Computed values

rhombohedral RbCrO2 (R-3m, No. 166) was studied in hybrid DFT (HSE06), where its computed least direct gap equals 4.31 eV. Within r2SCAN+D4, tetragonal Zr3O4SeS (P4mm, No. 99) is found to have a net magnetic moment of 0.0 μB/atom. Within r2SCAN+rVV10, Ca2AsCl (R-3m) is found to have a density of 3.03 g/cm³, an energy above competing phases of 24 meV/atom and a cohesive energy of 4.15 eV/atom. double perovskite Ba2MnWO6 was studied in PBE+U, where its density equals 7.08 g/cm³. monoclinic Ca2FeO4 (P2_1/c, No. 14) was studied in r2SCAN+U, where its density equals 3.93 g/cm³ and its energy above competing phases equals 15 meV/atom. Within r2SCAN+rVV10, rhombohedral BiGaO3 (R3c, No. 161) is found to have a density of 9.05 g/cm³, an energy above competing phases of 27 meV/atom and a cohesive energy of 4.52 eV/atom. Within DFT (r2SCAN), Cs2RbAu3As2 (R-3m) is found to have a formation energy of -0.6 eV/atom. rhombohedral CsK2As7 (R3, No. 146) was studied in DFT (r2SCAN), where its electronic permittivity by r2SCAN equals 4.48. Within the RPA on the volume (on PBEsol's orbitals), orthorhombic Cs2SnAs2 (Ibam, No. 72) is found to have a volume by the RPA of 39.55 Å³ per atom. In the lab, Cs2SnAs2 (Ibam) shows a volume of 39.40 Å³/atom (diffraction). Within r2SCAN+rVV10, monoclinic K2CuAuBr6 (P2_1, No. 4) is found to have a volume of 29 Å³/atom. cubic CsRh4P12 (Im-3, No. 204) was studied in DFT (PBE), where its formation energy equals -0.5 eV/atom. Within r2SCAN+rVV10, AlPO4-34 is found to have a net magnetic moment of 0.0 μB/atom. Within r2SCAN+U+rVV10, MnI2 (P-3m1) is found to have a net magnetic moment of 0.0 μB/atom. Within DFT (r2SCAN), monoclinic La2OS2 (P2_1/c, No. 14) is found to have a volume of 23 Å³/atom. orthorhombic Sn2SbSe2I3 (Cmc2_1, No. 36) was studied in DD-RSH-CAM with spin-orbit coupling, where its computed excess of the least direct gap over the band gap by DD-RSH-CAM equals 0.14 eV. Within DFT (r2SCAN), tetragonal RbBiCu2F8 (I422, No. 97) is found to have a formation energy of -2.3 eV/atom.